Calculations on ZnCu2SiSe2S2 [C2] with GW (G₀W₀@r2SCAN) yield a calculated E_gap of 2.12 eV.
Calculations on manganese(IV) sulfate [P-1] with r2SCAN+U+rVV10 yield a calculated E_gap of 1.59 eV.
Calculations on C16H20Fe4MoN4O20 [I-42m] with hybrid DFT (HSE06) yield a calculated E_gap of 0.44 eV.
With GW (G₀W₀@r2SCAN), we obtain for BaCuSF [P4/nmm] a calculated E_gap of 3.15 eV. In experiments on it, the optical gap is 3.2 eV (at about 300 K).
Calculations on stannite CdAg2GeSe4 with GW (G₀W₀@HSE06) yield a calculated E_gap of 1.31 eV.
Calculations on Cu3Tb3Sb4 [I-43d] with GW (G₀W₀@r2SCAN) (remark: 4f levels left out) yield a calculated E_gap of 0.61 eV.
With hybrid DFT (HSE06), we obtain for lithium iridate [C2/c] a calculated E_gap of 1.70 eV. Experiment gives Li2IrO3 (C2/m) a band gap of 0.34 eV (optical conductivity onset).
With GW (G₀W₀@r2SCAN), we obtain for CdCu2GeSe3S [Cm] a calculated E_gap of 0.86 eV.
With hybrid DFT (HSE06), we obtain for TiU2Cs2S6 [C2/m] a calculated E_gap of 0.38 eV.
With hybrid DFT (HSE06), we obtain for CdHgKF6 [P312] a calculated E_gap of 0.71 eV.
Calculations on CaAgSb [Pnma] with GW (G₀W₀@HSE06) yield a calculated E_gap of 0.74 eV.
Calculations on Mn5CaO7 [P2_1/m] with hybrid DFT (HSE06) yield a calculated E_gap of 1.91 eV.
Calculations on silver(I) arsenate [C2/c] with GW (G₀W₀@r2SCAN) yield a calculated E_gap of 1.59 eV. Experimentally, Ag3AsO4 (P-43n) has a band gap of 1.55 eV (powder, diffuse reflectance).
With GW (G₀W₀@HSE06), we obtain for HgCu2GeTe2Se2 [C2] a calculated E_gap of 0.54 eV.
Calculations on delafossite CuFeO2 [R-3m] with HSEsol yield a calculated E_gap of 1.78 eV. When it is measured, the band gap is 1.15 eV (optical).
With DFT (r2SCAN), we obtain for FeRbIO6 [P312] a calculated E_gap of 0.93 eV.
Calculations on a random alloy of La0.875Bi0.125VO4 [I41/amd] with hybrid DFT (HSE06) yield a calculated E_gap of 4.54 eV.
Calculations on palmierite-type barium orthovanadate (on the r2SCAN structure) with G₀W₀@r2SCAN yield a calculated E_gap of 5.93 eV. Experiment gives it an optical gap of 4.0 eV (rhombohedral, fundamental absorption boundary, optical absorption).
With LAK, we obtain for Cu2SnS3 [Cc] a calculated E_gap of 0.08 eV.
Calculations on Cu3KS2 [C2/m] (on the r2SCAN structure) with G₀W₀@HSE06 yield a calculated E_gap of 1.90 eV. Experiment gives it a band gap of 1.46 eV (powder, UV-vis absorption).
With GW (G₀W₀@r2SCAN), we obtain for CuY3O6 [P-1] a calculated E_gap of 2.47 eV.
With GW (G₀W₀@r2SCAN), we obtain for MgAg2SiS4 [I-42m] a calculated E_gap of 3.09 eV.
With hybrid DFT (HSE06), we obtain for Ba6GeP2 [C2/m] a calculated E_gap of 0.49 eV.
Calculations on SnCdCu2Se2S2 [Fmm2] with GW (G₀W₀@HSE06) yield a calculated E_gap of 1.12 eV.
With GW (G₀W₀@r2SCAN), we obtain for CuTbS2 [P2_1/c] (remark: 4f levels left out) a calculated E_gap of 2.30 eV.
Calculations on ordered CuIn0.5Al0.5Se1.5S0.5 [P1] with GW (G₀W₀@r2SCAN) yield a calculated E_gap of 1.61 eV.
With GW (G₀W₀@HSE06), we obtain for PtSiSb [Pbca] a calculated E_gap of 0.32 eV.
Calculations on PdLaCa2 [Cmcm] with DFT (r2SCAN) yield a calculated E_gap of 0.00 eV.
With G₀W₀@PBE, we obtain for VPbO3Cl [Pnma] (on the r2SCAN+rVV10 structure) a calculated E_gap of 3.54 eV. In the lab, it shows a band gap of 2.25 eV (powder, diffuse reflectance).
With CAM-B3LYP, we obtain for Fe2GeO4 [Fd-3m] (on the r2SCAN+U structure) a calculated E_gap of 5.62 eV. When Fe2GeO4 (Fd-3m) is measured, the optical gap is 2.3 eV (spinel, single crystal, approximate, optical absorption edge).
Calculations on chalcopyrite AgGaS2 [I-42d] (on the r2SCAN structure) with G₀W₀@r2SCAN, plus r2SCAN's shift by spin-orbit coupling yield a calculated E_gap of 2.58 eV. In the lab, it shows a band gap of 2.56 eV.
With hybrid DFT (HSE06), we obtain for AgCeBaSeS2 [Cmcm] a calculated E_gap of 2.55 eV.